Computed values

Formula	Symmetry	System	Method	Result	measured
UCr4C4	I4/m	-	PBEsol	cell volume per atom 10 Å³ per atom	-
C20H8S2	P2_1/c, monoclinic	-	DSH	theoretical smallest valence-to-conduction band gap at the same k-point 3.562 eV	-
Pt7Ni4	P-1, triclinic	-	PBEsol	mean density of states in a window of roughly ±0.4 eV centred on EF 1.488 states/eV per atom; spin polarization ratio near the Fermi energy -32.41 %; largest local magnetic moment (spin contribution) 0.724 μB	-
CaGa2Se2Te2	Cccm	+1.2% biaxial strain in the (001) plane	HSE06	longest Se bond length in the first coordination shell 2.456 Å; strain component in the direction normal to (001) -0.646 %	-
gamma-InSe	R3m, rhombohedral	+1% uniaxial strain along [1-100]	rev-vdW-DF2	cell volume per atom 30 Å³ per atom	-
Zr5Ni2Au	P-4m2, tetragonal	-	PBEsol	formation energy per atom -0.2 eV per atom	-
Sc2AsSb	P4/mmm, tetragonal	P2/m order with 67% unlike pairs	optPBE-vdW	mean density of states in a window of roughly ±0.4 eV centred on EF 0.168 states/eV per atom	-
α-TiCr2	-	-	MACE-MPA-0 (machine-learned potential)	cell volume per atom 14 Å³ per atom	TiCr2 (P63/mmc): volume = 14.05 Å³/atom (diffraction)
VFe5Al4	P4/mmm, tetragonal	-	PBEsol	bulk elastic modulus 205 GPa	-
Sr2CaBr6	C2/m, monoclinic	+0.75% uniaxial strain along [001]	HSE06+D3	theoretical smallest valence-to-conduction band gap at the same k-point 5.477 eV; strain energy per atom 0.131 meV/atom; uniaxial stress σ (positive in tension) 0.207 GPa	-
Y4SeO2	R-3m, rhombohedral	-	HSE06	cell volume per atom 19 Å³ per atom	-
Tl3AsS3	R3m, rhombohedral	+0.8% biaxial strain in the (0001) plane	PBEsol	cell volume per atom 26 Å³ per atom	unstrained Tl3AsS3 (R3m): volume = 26.41 Å³/atom (diffraction)
Hf2TaCo9	R-3m, rhombohedral	+1.5% biaxial strain in the (0001) plane	r2SCAN	a-axis length 4.749 Å; c-axis lattice parameter 22.98 Å; D_calc 11.86 g/cm^3; average nearest-neighbor distance 2.422 Å; shortest Ta–X distance (X in the first shell) 2.742 Å; longest Ta bond length in the first coordination shell 3.148 Å	-
Ti5Te4	I4/m	at 1.5 GPa	PBEsol	theoretical band gap Eg 0.0 eV	-
TaNbSn4	I422	+1.5% biaxial strain in the (110) plane	HSE12s	cell volume per atom 23 Å³ per atom	-
Mg6FeCoC8	P-1, triclinic	-	PBEsol	mean density of states in a window of roughly ±0.4 eV centred on EF 0.233 states/eV per atom; spin polarization ratio near the Fermi energy -9.82 %; largest local magnetic moment (spin contribution) 0.934 μB	-
MnPdNiGa	I-4m2, tetragonal	+1% biaxial strain in the (001) plane	PBEsol	cell volume per atom 13 Å³ per atom	-
K2TeBrCl5	I4mm, tetragonal	-	r2SCAN	cell volume per atom 30 Å³ per atom	-
Pd5AuSb	P4/mmm, tetragonal	-	PET-MAD-S 1.6 (machine-learned potential)	stiffness matrix element C44 61.94 GPa; ν (Hill average) 0.356; polycrystalline longitudinal elastic wave velocity vl 4.171 km s⁻¹; polycrystalline transverse sound velocity 1.970 km s⁻¹; ΘD (elastic) 256.3 K	-
InAl6Sb7	R3, rhombohedral	-	revTPSS	me* 0.30 m0	-
TlNa4Cl5	Immm, orthorhombic	-	PET-OMAD-S+D3(BJ) (machine-learned potential)	cell volume per atom 23 Å³ per atom	-
La3YIn4	P4/mmm, tetragonal	-	PBEsol+SOC	theoretical band gap Eg 0.0 eV	-
FePt2Rh	I-4m2	-	r2SCAN	mean density of states in a window of roughly ±0.2 eV centred on EF 0.934 states/eV per atom; ⟨vF⟩ 2.941 10⁵ m/s; spin polarization ratio near the Fermi energy -2.32 %; largest local magnetic moment (spin contribution) 3.425 μB	-
Ni2CuIn2	P3m1, trigonal	-	MACE-MPA-0 (machine-learned potential)	cell volume per atom 16 Å³ per atom	-